CuVO3 (space group R3c)
functional: r²SCAN+U
calculated smallest direct gap: 1.07 eV

tin molybdenum oxide (SnMoO4) (space group P2_13, No. 198)
functional: r2SCAN meta-GGA
calculated smallest direct gap: 3.22 eV

strontium gold oxide (SrAu2O2) (space group I4_1/amd, No. 141)
functional: HSE06 hybrid DFT
calculated smallest direct gap: 2.22 eV
calculated SOC-corrected band gap: 1.71 eV

nickel vanadium oxide (Ni6V2O9) (space group P-31c, No. 163)
functional: HSE06 hybrid DFT
calculated smallest direct gap: 2.92 eV
ρ_calc: 6.10 g/cm3
energy relative to the most stable decomposition products: 44 meV/atom

Ca2TiGeO6 (space group P2_1/c, No. 14)
functional: r2SCAN meta-GGA
calculated smallest direct gap: 3.67 eV

Cs3Al2H3F6 (space group P6_3/mmc, No. 194)
functional: HSE06 hybrid DFT
calculated smallest direct gap: 6.38 eV

gamma-Ca3(PO4)2
functional: HSE06 hybrid DFT
calculated smallest direct gap: 7.48 eV

Ga2TeSe (space group Pmma)
functional: HSE06+D3
calculated smallest direct gap: 0.93 eV
calculated SOC-corrected band gap: 0.85 eV
ρ_calc: 5.46 g/cm3
energy relative to the most stable decomposition products: 19 meV/atom
measured: GaTe0.5Se0.5 (alloy, monoclinic, C2/m): band gap = 1.8 eV (nanostructure, photoluminescence)

Li2CdGeO4 (space group I-42m)
functional: HSE06 hybrid DFT
calculated smallest direct gap: 4.14 eV
calculated SOC-corrected band gap: 3.97 eV
ρ_calc: 4.73 g/cm3
energy relative to the most stable decomposition products: 15 meV/atom

Sr2Ge5N8 (space group Pmn21)
functional: DFT (PBEsol)
calculated smallest direct gap: 2.02 eV
calculated SOC-corrected band gap: 1.98 eV

MoB6O12 (space group R-3, No. 148)
functional: HSE06 hybrid DFT
calculated smallest direct gap: 4.33 eV
calculated SOC-corrected band gap: 4.16 eV

barium molybdenum oxide (BaMoO4) (space group Pna2_1, No. 33)
functional: r²SCAN+U
calculated smallest direct gap: 4.88 eV
measured: BaMoO4 (scheelite, I41/a): optical gap = 4.47 eV (powder, ball-milled 30 min at 850 rpm, crystallite size 27 nm, UV-Vis absorption)

NdYGaAlO6 (space group P-1, No. 2)
functional: HSE06 hybrid DFT
remark: 4f levels left out
calculated smallest direct gap: 6.63 eV
calculated SOC-corrected band gap: 6.58 eV

Li2AgI3 (space group Cmc21)
functional: HSE06 hybrid DFT
calculated smallest direct gap: 4.23 eV

Hg3Zn3Se4S2 (space group P-42_1m, No. 113)
functional: r²SCAN+rVV10
calculated smallest direct gap: 0.93 eV

TlAlTeO6 (space group P321)
functional: HSE06 hybrid DFT
calculated smallest direct gap: 2.78 eV
calculated SOC-corrected band gap: 2.75 eV

CaY3MgInSe8 (space group Pmn2_1, No. 31)
functional: HSE06 hybrid DFT
calculated smallest direct gap: 2.83 eV
calculated SOC-corrected band gap: 2.70 eV

pyrochlore In2Si2O7
functional: HSE06 hybrid DFT
calculated smallest direct gap: 4.22 eV
calculated SOC-corrected band gap: 3.71 eV

BaAlON (space group Cmce, No. 64)
functional: HSE06 hybrid DFT
calculated smallest direct gap: 3.11 eV

BaGe2O5 (space group Cmce, No. 64)
functional: HSE06 hybrid DFT
calculated smallest direct gap: 3.97 eV
calculated SOC-corrected band gap: 3.97 eV
ρ_calc: 6.12 g/cm3
energy relative to the most stable decomposition products: 59 meV/atom

langasite-type Ba3Zn3(TeO6)(PO4)2
functional: HSE06 hybrid DFT
calculated smallest direct gap: 5.13 eV

Ba2(O2)(OH)2 (space group C2/m, No. 12)
functional: HSE06 hybrid DFT
calculated smallest direct gap: 5.06 eV

Sn(SO4)F2 (space group P21/c)
functional: HSE06 hybrid DFT
calculated smallest direct gap: 4.69 eV

RbMgBO3 (space group C2/m, No. 12)
functional: HSE06 hybrid DFT
calculated smallest direct gap: 4.90 eV